compound; symmetry; case; theory; remark; result; measured
rock-salt barium telluride; -; -; PBEsol; without LO-TO splitting; highest zone-center phonon 95 cm⁻¹; -
Na2PbO2 (sodium plumbite); No. 139; -; PBE; -; volume 17 Å³ per atom; -
C2Ta; No. 191; same cell size and shape as TaB2; PBE; -; "density of states within about 0.2 eV of the Fermi level 0.488 states/eV per atom; mean Fermi velocity 7.832 10⁵ m/s"; -
CaPt5; No. 191; -; PBEsol; -; formation energy -0.5 eV per atom; -
zinc-blende ZnSe; F-43m; -2.4% biaxial strain in the (001) plane, other dimensions held; rSCAN; -; "energy relative to the unstrained cell 13.87 meV/atom; mean in-plane stress, positive in tension -3.933 GPa"; -
Sc2C (discandium carbide); No. 164; -; PBE; -; "density of states within about 0.2 eV of the Fermi level 0.902 states/eV per atom; mean Fermi velocity 2.090 10⁵ m/s"; -
AuCd; No. 194; -; PBEsol; doubtful; density 11.92 g/cm³; AuCd (trigonal, P31m): density = 14.02 g/cm³ (298 K, X-ray density, X-ray diffraction)
hcp magnesium; No. 194; -; PBE; -; resistivity times mean free path, ρλ (along c) 9.101 10⁻¹⁶ Ω m²; -
cuprite cuprous oxide; -; P = 4 GPa; PBEsol; -; electron effective mass 0.95 electron masses; Cu2O (Pn-3m) at ambient pressure: electron mass = 0.96 m_e
KRbTe; No. 216; -; rSCAN; -; theoretical band gap 2.3 eV; -
layered LiO2Rh; -; -; HSE06@PBE; -; theoretical band gap 3.3 eV; -
ClNa3O; No. 221; +0.5% (001) biaxial strain; PET-MAD-S 1.6 (machine-learned potential); -; volume 18 Å³ per atom; unstrained ClNa3O (Pm-3m): volume = 18.18 Å³/atom (diffraction)
tetragonal potassium bifluoride; -; P = 8 GPa; PET-OMAD-S (machine-learned potential); -; bulk modulus 65 GPa; KHF2 (I4/mcm) at ambient pressure: bulk modulus = 25.1 GPa (powder)
C2HfTi; No. 141; -; PET-OMAD-S (machine-learned potential); -; formation energy -0.9 eV per atom; -
TiSiC2; P-4m2; +1% biaxial strain in the (110) plane; BLYP; -; "hole mass (harmonic mean over directions) 1.263 m_e; energy relative to the unstrained cell 1.511 meV/atom; mean in-plane stress, positive in tension 2.015 GPa"; -
GeC (germanium carbide); No. 166; -1.2% (0001) biaxial strain; PBEsol; -; strain normal to the (0001) plane 0.217 %; -
Cd2AuSn; F-43m; -; PBEsol; -; volume 21 Å³ per atom; -
wurtzite indium phosphide; No. 186; -; HSE06@PBE; -; theoretical band gap 1.4 eV; InP (P63mc): band gap = 1.42 eV (nanostructure, 300 K, photoluminescence)
AlSb (aluminum antimonide); No. 216; -; PBEsol; -; "shear modulus (Hill average) 29.17 GPa; Young's modulus (Hill average) 74.08 GPa; elastic constant C11 80.70 GPa; elastic constant C12 40.14 GPa; elastic constant C44 37.21 GPa"; shear modulus = 33 GPa (polycrystal, 298 K), Young's modulus = 83 GPa (polycrystal, 298 K), C11 = 87.7 GPa (cubic), C12 = 44.27 GPa (single crystal, 300 K), C44 = 41.6 GPa (300 K)
MgZnSe2; P3m1; -; PBEsol+D3; -; formation energy -0.9 eV per atom; -
C3Hf2Ti; No. 164; -; r2SCAN; -; "density of states within about 0.2 eV of the Fermi level 0.126 states/eV per atom; shear modulus (Hill average) 189.2 GPa; Young's modulus (Hill average) 452.2 GPa; elastic constant C11 498.1 GPa; elastic constant C12 119.4 GPa; elastic constant C13 124.3 GPa"; -
N3Nb2V; No. 187; same cell size and shape as TaNb2N3; r2SCAN; doubtful; density of states within about 0.2 eV of the Fermi level 0.093 states/eV per atom; -
CN3Ti4; No. 123; -; PET-OMAD-S (machine-learned potential); -; "shear modulus (Hill average) 174.8 GPa; Young's modulus (Hill average) 431.3 GPa; elastic constant C11 495.1 GPa; elastic constant C12 202.8 GPa; elastic constant C13 116.3 GPa; elastic constant C33 572.3 GPa"; -
AlB2-type vanadium diboride; -; -; r2SCAN; -; phonon-limited resistivity at 300 K 8 μΩ cm; resistivity = 13 μΩ cm (295 K, handbook value)
rock-salt HfN; Fm-3m; -; PBEsol; -; formation energy -1.9 eV per atom; formation enthalpy = -88.2 kcal/mol (B1, 298 K)
Ag (silver); No. 225; -; r2SCAN; -; "density of states within about 0.2 eV of the Fermi level 0.258 states/eV per atom; mean Fermi velocity 14.71 10⁵ m/s"; -
GaBP2; P3m1; -; PET-OMAD-S (machine-learned potential); -; volume 16 Å³ per atom; -
ZnO (zinc oxide); No. 216; P = 15 GPa; GLLB-SC; -; electron effective mass 0.24 electron masses; ZnO (hexagonal (C6v), P63mc) at ambient pressure: electron mass = 0.28 m_e (single crystal)
N2ScY; No. 123; -; PBEsol; doubtful: the cell and its end members may not have kept one structure; energy of mixing from ScN and YN in the Fm-3m structure 87.75 meV/atom; -
AsNbSi; No. 129; -; PBEsol; -; volume 16 Å³ per atom; volume = 16.04 Å³/atom (diffraction)
NiAs-type IrSn; No. 194; -1.6% (0001) biaxial strain; optB88-vdW; -; volume 20 Å³ per atom; unstrained IrSn (P63/mmc): volume = 19.05 Å³/atom (diffraction)
AlN2Sc; No. 166; shear strain of +2.25% between the [0001] and [11-20] directions; PBEsol; -; "shear modulus (Hill average) 160.4 GPa; Young's modulus (Hill average) 391.2 GPa; energy relative to the unstrained cell 2.211 meV/atom; shear stress 3.237 GPa; Poisson's ratio (Hill average) 0.219"; -